Ge3SiO8 (Immm, no. 71), -2.4% axial strain in the [100] direction
functional: PBE0@PBE
calculated smallest direct gap: 4.797 eV

CsTlI2 (P-3m1, no. 164)
functional: PBE0@PBE
calculated band gap: 4.4 eV

CoNiAl2 (P2/m), +1.5% biaxial strain in the (010) plane
functional: DFT (PBE)
volume: 13 Å³/atom

Sn3Ge2C9 (R3m, no. 160), at a pressure of 1.5 GPa
functional: vdW-DF2
density of states within about 0.4 eV of the Fermi level: 0.122 states/eV per atom

NbW2MoS8 (Pmm2, no. 25), (010) biaxial strain, ε_∥ = +2%, ε_⊥ = 0
functional: DFT (PBE)
density of states within about 0.4 eV of the Fermi level: 0.222 states/eV per atom

alpha-CsSnI3 (Pm-3m, no. 221), +2% axial strain in the [001] direction
functional: DFT (r2SCAN)
density: 4.248 g/cm³
mean distance to the nearest neighbour: 3.387 Å
shortest distance from Sn to its first shell of neighbours: 3.115 Å
longest distance from Sn to its first shell of neighbours: 3.184 Å
mean transverse strain: -0.216 %

Mn2SbPb (P-6m2)
functional: DFT (PBE)
lattice constant a: 4.136 Å
lattice constant c: 5.751 Å
density: 8.554 g/cm³
mean distance to the nearest neighbour: 2.778 Å
shortest distance from Pb to its first shell of neighbours: 2.807 Å
longest distance from Pb to its first shell of neighbours: 2.807 Å

TiVO4 (I-4m2, no. 119)
functional: DFT (PBEsol)
density of states within about 0.2 eV of the Fermi level: 0.515 states/eV per atom
spin polarisation near the Fermi level: 88.85 %
largest spin moment on one atom: 0.720 μB

Y2TaNbO8 (C2, no. 5), uniaxial ε_[010] = +3%, ε_⊥ = 0
functional: DFT (r2SCAN)
energy relative to the unstrained cell: 7.488 meV/atom
uniaxial stress, positive in tension: 6.471 GPa

LiOsO3 (R-3c, no. 167), +1.5% biaxial strain parallel to (0001)
functional: DFT (r2SCAN)
lattice constant a: 5.167 Å
lattice constant c: 12.84 Å
density: 8.230 g/cm³
mean distance to the nearest neighbour: 1.941 Å
shortest distance from Li to its first shell of neighbours: 1.940 Å
longest distance from Li to its first shell of neighbours: 1.940 Å
expt.: unstrained LiOsO3 (centrosymmetric R-3c): a = 5.07, c = 13.224 Å (300 K, neutron diffraction)

TaSbO5 (Pmmm, no. 47)
functional: DFT-LDA
hole mass (harmonic mean over directions): 1.426 m_e

GeVCSn (P3m1)
functional: AM05
remark: not the ground state
formation energy: 0.7 eV/atom

Zn8S5Se3 (P3m1, no. 156), -2% axial strain in the [1-100] direction
functional: Stillinger-Weber (force field)
volume: 21 Å³/atom

Pb3Ge (C2/m)
functional: DFT-LDA
volume: 26 Å³/atom

TlLuS2 (R-3m, no. 166)
functional: MACE-MPA-0 (machine-learned potential)
volume: 25 Å³/atom

BaCa7Zn4S12 (Pm, no. 6)
functional: DFT (PBE)
density: 3.302 g/cm³
mean distance to the nearest neighbour: 2.526 Å
lattice constant a: 8.302 Å
lattice constant b: 3.946 Å
lattice constant c: 16.34 Å
β of the conventional cell: 90.36 °

ZnSnO3 (R32)
functional: DFT (PBEsol)
electron effective mass: 0.18 m_e

Ta3Nb3CN5 (Cm, no. 8), -1.6% biaxial strain parallel to (001)
functional: DFT (PBEsol)
lattice constant a: 11.94 Å
lattice constant b: 2.926 Å
lattice constant c: 7.588 Å
density: 12.15 g/cm³
mean distance to the nearest neighbour: 2.161 Å
shortest distance from N to its first shell of neighbours: 2.144 Å

Ga3AlO6 (R3, no. 146)
functional: DFT (PBE)
volume: 10 Å³/atom

TaW (Cmmm, no. 65)
functional: LAK
density of states within about 0.2 eV of the Fermi level: 0.768 states/eV per atom
mean Fermi velocity: 6.010 10⁵ m/s

NbTaSi2 (Pmm2, no. 25), at a pressure of 2.5 GPa
functional: DFT (r2SCAN)
lattice constant a: 4.625 Å
lattice constant b: 7.481 Å
lattice constant c: 7.117 Å
density: 8.902 g/cm³
mean distance to the nearest neighbour: 2.579 Å

Mn2FeCo (P4mm, no. 99), +0.75% biaxial strain parallel to (110)
functional: DFT (PBEsol)
density of states within about 0.2 eV of the Fermi level: 0.979 states/eV per atom
mean Fermi velocity: 1.877 10⁵ m/s
spin polarisation near the Fermi level: 54.90 %
largest spin moment on one atom: 2.584 μB

HfNb5N6 (P-6m2, no. 187)
functional: DFT (PBEsol)
volume: 11 Å³/atom

MnFe3 (R-3m, no. 166)
functional: DFT (PBEsol)
lattice constant a: 7.888 Å
lattice constant c: 2.389 Å
density: 8.611 g/cm³
mean distance to the nearest neighbour: 2.389 Å

Ga2S3 (Cc, no. 9), lattice parameters set to Ga2Se3 values
functional: DFT (PBE)
remark: doubtful
hole mass (harmonic mean over directions): 0.977 m_e

Cs2SiCl2F4 (I4/mmm), +1% biaxial strain in the (110) plane
functional: DFT (PBEsol)
volume: 23 Å³/atom

In2Al2PAs3 (R3m, no. 160)
functional: DFT-LDA
volume: 24 Å³/atom

L10 AuCu
functional: MS2
volume: 14 Å³/atom
expt.: volume = 14.39 Å³/atom (diffraction)

PtSiCSn (P3m1, no. 156), (0001) biaxial strain, ε_∥ = +1.5%, ε_⊥ = 0
functional: r2SCAN+rVV10
density of states within about 0.2 eV of the Fermi level: 0.298 states/eV per atom

Ba2ZrSnO6 (P4/mmm), +3% biaxial strain in the (100) plane, other dimensions held
functional: DFT (PBEsol)
remark: without LO-TO splitting
highest zone-center phonon: 606 cm-1

cubic perovskite SrNbO3 (Pm-3m)
functional: vdW-DF-cx
lowest optical phonon at the zone centre (negative if imaginary): 106.2 cm⁻¹

antifluorite Li2O
functional: GW (G0W0@PBE)
calculated smallest direct gap: 7.644 eV